compound, symmetry, system, functional, remark, ω_max(Γ) [cm⁻¹], experiment
CuAu-I-type GaSb₀.₅As₀.₅, -, +2.25% biaxial strain in the (100) plane, GGA-PBEsol, without LO-TO splitting, 237, -
HfZr3O8, P-4m2, -, GGA-PBE, without LO-TO splitting, 635, -
hexagonal lanthanum bromide, -, "+2.4% biaxial strain in the (0001) plane, other dimensions held", GGA-PBEsol, without LO-TO splitting, 148, -
t-hafnia, -, at 12 GPa, GGA-PBE, without LO-TO splitting, 695, "HfO2 (monoclinic, P21/c) at ambient pressure: highest zone-centre phonon = 774 cm⁻¹ (highest Raman-active mode, Raman spectroscopy)"
Ba₃O₂Se, No. 164, -, GGA-PBEsol, without LO-TO splitting, 340, -
Hg2SeTe, P-4m2, -, GGA-PBE, without LO-TO splitting, 136, -
wurtzite GaSb, P63mc, +2% biaxial strain in the (10-10) plane, PET-OMat-S (machine-learned potential), without LO-TO splitting, 204, "GaSb (F-43m): highest zone-centre phonon = 226 cm⁻¹ (by Raman scattering, on a bulk sample)"
HfTaO₄, No. 115, -, SevenNet-0 (machine-learned potential), without LO-TO splitting, 553, -
3R-gallium selenide, -, +1% biaxial strain in the (0001) plane, PBE+D3(BJ), without LO-TO splitting, 305, "unstrained GaSe (γ, R3m): highest zone-centre phonon = 307.4 cm⁻¹ (single crystal, 298 K, A1 mode, Raman scattering)"
ordered CdSe₀.₅Te₀.₅, No. 160, +3% biaxial strain in the (0001) plane, GGA-PBEsol, without LO-TO splitting, 172, -
alpha-rhodium(III) oxide, -, -, PET-OMat-S (machine-learned potential), without LO-TO splitting, 595, -
h-ScN, P63/mmc, -, SevenNet-l3i5 (machine-learned potential), without LO-TO splitting, 430, "ScN (Fm-3m): highest zone-centre phonon = 340.7 cm⁻¹ (film, spectroscopic ellipsometry)"
ordered W₀.₂₅Mo₀.₇₅S₂, No. 25, -, GFN1-xTB (tight binding), doubtful: it relaxed to a cell whose proportions differ from the given one's by over 8%; without LO-TO splitting, 429, -
Cu2CdSiO4, P-3m1, -, SevenNet-l3i5 (machine-learned potential), without LO-TO splitting, 723, -
α-titanium, -, +1.5% uniaxial strain along [1-100], revPBE, without LO-TO splitting, 174, -
sapphire (aluminum oxide), -, -, PET-MAD-S 1.6 (machine-learned potential), without LO-TO splitting, 745, "highest zone-centre phonon = 751 cm⁻¹ (corundum, ceramic, Raman backscattering)"
cubic perovskite cesium cadmium chloride, -, +1% biaxial strain in the (001) plane, GGA-PBEsol, without LO-TO splitting, 243, -
carbon, -, "sheet, -2% uniaxial strain in its plane, at right angles to a shortest lattice vector", revPBE, "doubtful: the k-mesh, or the interpolation on it, may be too coarse; without LO-TO splitting", 1617, -
Pb₂ZrSnO₆, No. 123, -, SevenNet-0 (machine-learned potential), without LO-TO splitting, 717, -
Ga₃Li, No. 221, -, GGA-PBE, without LO-TO splitting, 296, -
RbNbNCl, No. 187, -, MACE-MPA-0 (machine-learned potential), without LO-TO splitting, 582, -
GaVS4, Cmmm, -, PET-MAD-S 1.6 (machine-learned potential), without LO-TO splitting, 405, -
Al2CTe, R3m, +1.5% shear strain between [1-100] and [0001], PET-OMat-S (machine-learned potential), without LO-TO splitting, 674, -
AgNi, No. 156, -, EAM (force field), without LO-TO splitting, 258, -
PbTi₂SnS₆, No. 123, -, MACE-MPA-0 (machine-learned potential), without LO-TO splitting, 394, -
ordered AlAs₀.₅Sb₀.₅, No. 115, -, RPBE, without LO-TO splitting, 350, -
Hf2ZrS6, C2/m, -3% biaxial strain in the (001) plane, PBE+D3(BJ), without LO-TO splitting, 341, -
AgCuSn₈, No. 21, -, PET-MAD-S 1.6 (machine-learned potential), without LO-TO splitting, 149, -
NbPI, No. 187, on the lattice of NbPBr, PBE+D3(BJ), without LO-TO splitting, 339, -
Sc2Sb2SeS3Te2, -, sheet, PET-OMat-S (machine-learned potential), without LO-TO splitting, 293, -
Sn2GeC, P-4m2, -, GGA-PBEsol, without LO-TO splitting, 474, -
Pb2CGe, P-4m2, -, GGA-PBEsol, without LO-TO splitting, 431, -